How well do first-principles methods describe C16H16Cl2N4O6 (P-1)?

Volume
- calculated, r2SCAN+rVV10: 10.31 Å³/atom
- lab: 10.87 Å³/atom (213 K, diffraction)